DFT results

PbGa (C2/m, monoclinic), cell parameters taken from AlPb by PBEsol => theoretical Eg 0.0 eV
CdPbO2, sheet, +2% biaxial strain in its plane by PBE => average electron effective mass 0.64 m0
Ge2SiN4 (I-42d), -0.75% biaxial strain in the (100) plane by r2SCAN => unit cell dimension c 6.565 angstrom, calculated density 5.126 g/cm3, ⟨dNN⟩ 1.766 angstrom, shortest Si nearest-neighbour distance 1.734 angstrom, largest Si–ligand distance in the first coordination shell 1.737 angstrom, relative change in the (100) interplanar spacing 0.790 %
wurtzite InN (P63mc), +1% biaxial strain in the (11-20) plane by r2SCAN => volume 16 Å^3/atom [measured: unstrained InN (P63mc): volume = 15.39 Å³/atom (diffraction)]